* rock-salt strontium sulfide (space group Fm-3m): PET-OMAD-S (machine-learned potential) formation energy -2.21 eV per atom; vs lab value: formation enthalpy = -473 kJ/mol (298 K)
* zinc-blende ZnSe (space group F-43m), (110) surface, 6.1 Å film: AM05 (remark: doubtful: it includes the strain energy of another functional's geometry) surface energy 0.43 J/m²; vs lab value: surface energy = 0.6 J/m² ((110) face, fracture energy, fracture experiments)
* Hf2PtNiSn2 (space group R3m): PW91 (remark: doubtful: it includes the strain energy of another functional's geometry) formation energy -0.73 eV per atom
* WFeGa2Ge2 (space group P-4m2): LDA lattice constant a 3.978 Å, lattice constant c 5.792 Å, density 9.498 g/cm³, mean distance to the nearest neighbour 2.495 Å, mean distance from W to its 12 nearest neighbours 2.667 Å
* Pt2SSe3 (space group P3m1), Sb on the Se site (site 3 of 3), with 8.33% antimony: PBE+D3(BJ) (remark: doubtful: the average over energy may be far from the value at the Fermi level itself, and can even change the other way) density of states within about 0.4 eV of the Fermi level 0.233 states/eV per atom
* MnWO4 (space group P2/c), (001) surface, 5.0 Å film: GGA-PBE (remark: doubtful: it includes the strain energy of another functional's geometry) surface energy 0.62 J/m²
* bismuth telluride (space group R-3m): PBE+rVV10L volume 34.8 Å³ per atom; vs lab value: volume = 33.95 Å³/atom (diffraction)
* Li2TaNbO6 (space group R-3), (11-20) surface, 5.2 Å film: GGA-PBE (remark: doubtful: the cells may differ in a second way, such as a distortion that only some of them made, so their differences needn't come from the stated change) ionization energy 6.65 eV
* ZnPd, (101) slab, around 9 angstroms thick, outermost zinc swapped out for mercury: r²SCAN density of states within about 0.2 eV of the Fermi level 0.275 states/eV per atom
* WNbTe4 (space group Cm), atomically thin sheet, 1L nanosheet: PBE+D3(BJ) formation energy -0.10 eV per atom
* sodium iron arsenide (space group P4/nmm), (100) surface, 5.8 Å thick: LDA (remark: doubtful) density of states within about 0.2 eV of the Fermi level 1.161 states/eV per atom
* Mo4S5Se3 (space group Pm): HSE computed widest gap near the Fermi level 1.181 eV, computed gap between filled and empty levels 1.181 eV